{"formula": "alpha-boron suboxide", "xc": "DFT-r2SCAN", "lattice constant a [Å]": 5.377, "lattice constant c [Å]": 12.28, "expt.": "a = 5.367, c = 12.325 Å"}
{"formula": "orthorhombic PdS2", "sg": "Pbca", "xc": "rev-vdW-DF2", "lattice constant a [Å]": 5.524, "lattice constant b [Å]": 5.601, "lattice constant c [Å]": 7.404, "density [g/cm³]": 4.945, "mean distance to the nearest neighbour [Å]": 2.189, "mean spacing of the layers [Å]": 3.702, "expt.": "a = 5.46, b = 5.541, c = 7.531 Å (diffraction, on the paper's own axes), density 4.91 g/cm³"}
{"formula": "NbMo2TiN4", "sg": "P2/m", "xc": "DFT-r2SCAN", "lattice constant a [Å]": 4.982, "lattice constant b [Å]": 2.873, "lattice constant c [Å]": 5.662, "β of the conventional cell [°]": 90.00}
{"formula": "SnGeBi4Te8", "sg": "C2/m", "xc": "r²SCAN+rVV10", "lattice constant a [Å]": 28.24, "lattice constant b [Å]": 4.374, "lattice constant c [Å]": 7.593, "density [g/cm³]": 7.284, "mean distance to the nearest neighbour [Å]": 3.045, "β of the conventional cell [°]": 95.29}
{"formula": "GeSiO4", "sg": "C2221", "xc": "DFT-PBE", "lattice constant a [Å]": 7.164, "lattice constant b [Å]": 7.171, "lattice constant c [Å]": 7.111, "density [g/cm³]": 2.995, "mean distance to the nearest neighbour [Å]": 1.667, "shortest distance between two atoms [Å]": 1.645}
{"formula": "GaAlN2", "sg": "P3m1", "case": "Sc substituting for Al (site 1 of 3), 1 in 12", "xc": "DFT-PBE", "lattice constant a [Å]": 3.190, "lattice constant c [Å]": 15.46, "mean distance from the doped site to its 4 nearest neighbours [Å]": 2.056, "change in volume per atom [%]": 1.448}
{"formula": "orthorhombic tin(II) fluoride", "xc": "DFT-PBEsol", "lattice constant a [Å]": 5.039, "lattice constant b [Å]": 5.059, "lattice constant c [Å]": 8.249, "density [g/cm³]": 4.950, "mean distance to the nearest neighbour [Å]": 2.107, "shortest distance between two atoms [Å]": 2.106, "expt.": "a = 4.989, b = 5.139, c = 8.478 Å (powder, diffraction, on the paper's own axes); SnF2 (monoclinic, C2/c): density 4.85 g/cm³"}
{"formula": "LiAlO2", "sg": "P41212", "case": "Zn substituting for Li, 1 in 8", "xc": "DFT-PBEsol", "lattice constant a [Å]": 5.229, "lattice constant c [Å]": 6.311, "mean distance from the doped site to its 4 nearest neighbours [Å]": 2.079, "change in volume per atom [%]": 2.895}